DFT results

When CdEuHP (R3̄m) is calculated with r2SCAN, the magnetization M is 1.75 μ_B/atom.
We ran r2SCAN+D4 on Cl₅NSi₂ (P1̄) and found that its volume is 25.7 A^3/atom. Experiment gives Cl5NSi2 (P21/c) a volume of 27.38 Å³/atom (diffraction).
We ran r2SCAN+rVV10 on intermetallic SrAgBi (P6₃/mmc) and found that its density is 7.58 g/cm³, its energy above the convex hull of competing phases is -33 meV atom⁻¹, its cohesive energy of the solid is 3.27 eV/atom and its DOS at EF is 0.01 per eV per atom.
When NaLa5S8 (I-4) is calculated with r2SCAN, the density is 4.82 g/cm³, the energy above the convex hull of competing phases is -8 meV atom⁻¹ and the cohesive energy of the solid is 5.58 eV/atom.
We ran r2SCAN on intermetallic Mn₂Cu₅Al (P4/mmm) and found that its calculated VBM–CBM gap is 0.00 eV.
We ran r2SCAN on AcCuP (P63/mmc) and found that its magnetization M is 0.16 μ_B/atom.
We ran r2SCAN+rVV10 on the beryllium hafnium nitride BeHfN₂ (P3m1) and found that its volume is 10.3 A^3/atom.
We ran r2SCAN+U on LiCuCoF6 (Pc) and found that its E_f is -2.29 eV/atom.
We ran r2SCAN+rVV10 on I₈P₃Y₈ (R3̄m) and found that its magnetization M is 0.00 μ_B/atom.
When the rubidium antimonide Rb₃Sb₇ (R3c) is calculated with HSE06, the calculated min. direct gap is 1.80 eV.
We ran PBE on full-Heusler AlAu₂Sc and found that its magnetization M is 0.00 μ_B/atom.
When BrCl₂Ti (Cmcm) is calculated with r2SCAN+U+rVV10, the volume is 26.1 A^3/atom.
We ran r2SCAN on the mercury nickel tungsten oxide Hg₂NiWO₆ (P1) and found that its E_f is -1.26 eV/atom.
We ran r2SCAN on ZrTeCl2 (Pnma) and found that its E_f is -1.66 eV/atom.
When MnNH (P4/nmm) is calculated with r2SCAN+rVV10, the E_f is -0.43 eV/atom.
When the rubidium gold selenide RbAu₃Se₂ (P3̄m1) is calculated with HSE06, the calculated VBM–CBM gap is 1.95 eV.
When Tl2HgSe2 (C2/m) is calculated with r2SCAN+rVV10, the density is 8.21 g/cm³, the energy above the convex hull of competing phases is 72 meV atom⁻¹ and the cohesive energy of the solid is 2.47 eV/atom.
We ran PBEsol on the calcium niobium oxide CaNb₃O₆ (P6₃22) and found that its magnetization M is 0.00 μ_B/atom.
We ran r2SCAN on the lithium cobalt nickel silicide Li₅CoNi₂Si₄ (P3̄m1) and found that its density is 3.91 g/cm³, its energy above the convex hull of competing phases is 70 meV atom⁻¹, its cohesive energy of the solid is 3.71 eV/atom and its DOS at EF is 0.29 per eV per atom.
When CsAgCu2Te2 (P-1) is calculated with r2SCAN+rVV10, the magnetization M is 0.00 μ_B/atom.
When GeInRbTe₄ (I4̄) is calculated with r2SCAN, the volume is 40.7 A^3/atom.
We ran HSEsol on BaCd2Sb2 (P-3m1) and found that its calculated VBM–CBM gap is 0.51 eV.
When PtIn (P213) is calculated with r2SCAN, the volume is 18.0 A^3/atom.
When the radium copper thorium selenide RaCu₂ThSe₄ (C2/m) is calculated with DD-r2SCANH with spin-orbit coupling, the calculated VBM–CBM gap is 1.88 eV.